DFT results

EAM (force field) gives Pt5Ag (No. 65) a lowest zone-center optical phonon frequency (negative if imaginary) of 88.99 cm-1.
HSE gives Na2LiZr3Rh3Sn3 (No. 44) an avg. distance from Na to its 8 NNs of 2.847 Å.
r2SCAN+SOC predicts that LaNiSb2 (P4/nmm) (+1% biaxial strain in the (110) plane) has an atomic volume of 24.9 Å3/atom.
GGA-PBEsol gives HfZrCS (No. 187) a lowest zone-center optical phonon frequency (negative if imaginary) of 87.76 cm-1, a basal-plane resistivity due to electron-phonon scattering at 300 K of 10.90 μΩ-cm, a ρ_ph(300 K) along c of 20.52 μΩ-cm, an electron-phonon coupling strength λ of 0.139 and an electronic MFP λ_e (T = 300 K) of 23.48 nm.
PET-OMat-S (machine-learned potential) gives magnesium sulfide (MgS) (No. 136) an atomic volume of 24.1 Å3/atom. In the lab, MgS (Fm-3m) shows a volume of 17.61 Å³/atom (diffraction).
HISS predicts that Ga2Al3PN4 (No. 160) has an atomic volume of 12.2 Å3/atom.
rSCAN gives SrAuSi (No. 187) an atomic volume of 24.6 Å3/atom.
DFT-LDA predicts that Sr2ZrPdO6 (No. 225) has a highest Γ-point phonon frequency of the simulation cell of 849.6 cm-1.
GGA-PBEsol gives Zr2NTe (No. 194) a single-crystal elastic constant C33 of 270.9 GPa, a single-crystal elastic constant C44 of 100.7 GPa, a Poisson's ratio (Hill) of 0.260, a longitudinal sound speed in the polycrystalline material of 5.832 km s⁻¹, a v_t (polycrystal) of 3.323 km s⁻¹ and a Debye temperature Θ_D from the average sound velocity of 426.5 K.
DFT-LDA predicts that ordered Si0.5Ge0.1Sn0.4 (No. 119) has an atomic volume of 24.8 Å3/atom.
vdW-DF-C09 gives RhCu3 (No. 187) a DOS within ~0.2 eV of E_F of 0.691 states/eV per atom and a mean Fermi speed of 4.505 10⁵ m/s.
r²SCAN gives Hg2STe (R3m) a lowest zone-center optical phonon frequency (negative if imaginary) of 14.46 cm-1.
GGA-PBEsol gives ZnPb2Se3 (P-3m1) a lowest zone-center optical phonon frequency (negative if imaginary) of 29.14 cm-1.
PET-MAD-S 1.6 (machine-learned potential) gives Ti2Al (No. 140) an atomic volume of 17.0 Å3/atom.
r²SCAN predicts that SrAl2TeSe3 (Aem2) has a bulk modulus of 31 GPa.
GGA-PBEsol predicts that LuTi2Al3Ga (No. 42) has a formation energy per atom of -0.46 eV atom⁻¹.